Calculated properties

* tetragonal CaKN (P4/nmm, no. 129): HSE06 hybrid DFT calculated minimum vertical gap between the valence and conduction bands 1.82 eV
* TaBe2B2 (I4/mmm): r2SCAN meta-GGA density 8.53 g/cc, cohesive energy E_c 6.01 eV atom⁻¹, total DOS at the Fermi energy 0.27 per eV per atom
* hexagonal BeCN2 (P6_3/mmc, no. 194): r2SCAN+rVV10 ΔE_f -0.32 eV atom⁻¹
* orthorhombic CrVO4 (chromium orthovanadate) (Cmm2, no. 35): r2SCAN+U ΔE_f -2.33 eV atom⁻¹
* YOI (P4/nmm): G0W0 from r2SCAN (with r2SCAN's spin-orbit coupling added) calculated smallest direct gap from G0W0 with spin-orbit coupling 5.31 eV, calculated difference between the direct and fundamental band gaps (G0W0+SOC) 0.14 eV
* cubic Lu3GeN (Pm-3m, no. 221): DFT (PBE) ΔE_f -0.92 eV atom⁻¹
* tetragonal PrSi2 (praseodymium disilicide) (I4_1/amd, no. 141): r2SCAN meta-GGA atomic volume 21.1 Å3/atom
* tetragonal Ti2Ca2O5Cl2 (I4/mmm, no. 139): optB86b-vdW net magnetization 0.00 μB per atom
* AgPd3S4 (Pm-3n): r2SCAN meta-GGA bulk modulus K 114 GPa
* tetragonal BiSrCs (P4/nmm, no. 129): DFT (PBE) ΔE_f -0.73 eV atom⁻¹
* Ti2NbBr6 (P-1): r2SCAN+rVV10 atomic volume 25.2 Å3/atom
* monoclinic B3O4NH2 (C2, no. 5): HSE06 hybrid DFT calculated minimum vertical gap between the valence and conduction bands 9.49 eV, density 2.96 g/cc
* La3Pd3SbP2 (P63mc): r2SCAN meta-GGA net magnetization 0.00 μB per atom
* ClF5 (I4): HSE06 hybrid DFT calculated minimum vertical gap between the valence and conduction bands 5.36 eV
* cubic TlYb3H (Pm-3m, no. 221): r2SCAN meta-GGA atomic volume 22.7 Å3/atom
* trigonal Tl2LiCsCl6 (P3m1, no. 156): rev-vdW-DF2 density 4.54 g/cc, energy relative to competing phases 14 meV per atom
* KTlAg2Se2 (P21/m): DFT (PBEsol) atomic volume 23.8 Å3/atom
* trigonal Mn2V2O7 (manganese(II) pyrovanadate) (P-31m, no. 162): r2SCAN+U maximum atomic magnetic moment μ_max 4.16 Bohr magnetons, saturation magnetization 0.00 T, E(lowest non-FM order) − E(FM) -65 meV per magnetic atom; vs experiment: Mn2V2O7 (alpha, triclinic, P-1): ordered moment 5.19 μB (single crystal, for Mn, 4 K, single-crystal neutron diffraction refinement)
* cubic Cr4Mn3CeO12 (Im-3, no. 204): r2SCAN+U maximum atomic magnetic moment μ_max 3.44 Bohr magnetons, saturation magnetization 1.32 T, E(lowest non-FM order) − E(FM) -10 meV per magnetic atom
* TmRu2Sb (Fm-3m): r2SCAN meta-GGA N(E_F) divided by the mean N(E) on the emptier side 0.12, average density of states on the emptier side 0.34 per eV per atom
* Mg2SeS (R-3m): HSE06 hybrid DFT calculated energy band gap 2.90 eV
* monoclinic VBaLiO4 (C2/m, no. 12): r2SCAN meta-GGA ΔE_f -2.86 eV atom⁻¹
* RbK2Au3As2 (R-3m): HSE06 hybrid DFT calculated energy band gap 1.44 eV
* trigonal Al2YSi2 (P-3m1, no. 164): DFT (PBE) ΔE_f -0.38 eV atom⁻¹
* ZrIr2Cu (I4/mmm): r2SCAN meta-GGA calculated energy band gap 0.00 eV
* monoclinic Ca4YO(BO3)3 (yttrium calcium oxoborate) (Cm, no. 8): HSE06 hybrid DFT calculated energy band gap 6.25 eV
* orthorhombic HgAgSBr (Pmc2_1, no. 26): r2SCAN meta-GGA density 6.36 g/cc, energy relative to competing phases 7 meV per atom, cohesive energy E_c 2.28 eV atom⁻¹; vs experiment: HgAgSBr (orthorhombic): density 6.59 g/cm³ (X-ray density)
* cubic Rb2SbCl6 (Fm-3m, no. 225): r2SCAN+rVV10 atomic volume 28.2 Å3/atom; vs experiment: volume 28.96 Å³/atom (293 K, diffraction)
* cubic MgMoO6Se (P2_13, no. 198): r2SCAN+U energy relative to competing phases 21 meV per atom
* orthorhombic TlF (thallous fluoride) (Pnma, no. 62): optB86b-vdW atomic volume 21.6 Å3/atom; vs experiment: TlF (Pma2): volume 21.63 Å³/atom (diffraction)
* orthorhombic Pd2Ta3Si3 (Cmcm, no. 63): DFT (PBE) density 11.27 g/cc, energy relative to competing phases 76 meV per atom, cohesive energy E_c 6.25 eV atom⁻¹, total DOS at the Fermi energy 0.44 per eV per atom
* Li2FeO3 (Fdd2): HSE06 hybrid DFT atomic volume 8.5 Å3/atom